DFT results

## Sb2SeTe2 (R3m)
PET-OMAD-S+D3(BJ) (machine-learned potential) results
minimum optical phonon frequency ω_min at the Γ point (imaginary modes negative): 67.66 cm⁻¹

## monoclinic Sn₂Si₃Ge₅ (C2, #5), -3% [100] uniaxial strain
HSE06 hybrid DFT results
theoretical min. direct gap: 1.390 eV

## Heusler Rh₂CuSn (Fm3̄m, #225)
DFT (PBE) results
a-axis lattice constant: 6.218 Å
density ρ: 10.72 g/cc
mean NN distance: 2.692 Å
shortest Rh nearest-neighbour distance: 2.692 Å
longest center-to-vertex distance in the Rh coordination polyhedron: 2.692 Å
experiment: a = 6.146 Å (diffraction)

## monoclinic PtNi₃Ge₂Si₂ (Pm, #6), (001) in-plane biaxial strain of +3%
DFT (PBEsol) results
volume: 14 Å^3/atom

## tetragonal Rb₅Cl₄I (P4/mmm, #123), at a pressure of 0.5 GPa
DFT (PBE) results
volumetric strain: -3.954 %

## rhombohedral STO (R3m, #160)
HSEsol results
theoretical min. direct gap: 3.784 eV
experiment: SrTiO3 (cubic perovskite, Pm-3m): smallest direct gap = 3.75 eV (Γ-Γ)

## trigonal WMoSe₂Te₂ (P3m1, #156), (0001) in-plane biaxial strain of +0.75%
PET-MAD-S 1.6+D3(BJ) (machine-learned potential) results
volume: 23 Å^3/atom

## rhombohedral potassium hexafluoroarsenate, +3% [112̄0] uniaxial strain
PET-MAD-S 1.6 (machine-learned potential) results
E(ε) − E(0): 1.324 meV atom⁻¹
uniaxial stress (tension positive): 0.975 GPa

## GePbCSn (P3m1), +3% biaxial strain in the (0001) plane
DFT (PBEsol) results
volume: 24 Å^3/atom

## Li2TaNbO6 (R-3)
PBE0@PBE results
theoretical min. direct gap: 5.591 eV

## LaLuO3 (P3m1), on the lattice of YLuO3
DFT (PBEsol) results
mean NN distance: 2.206 Å
mean La-site bond distance (CN = 7): 2.383 Å

## In3Na5O4 (I4/mmm)
SevenNet-0 (machine-learned potential) results
minimum optical phonon frequency ω_min at the Γ point (imaginary modes negative): -90.15 cm⁻¹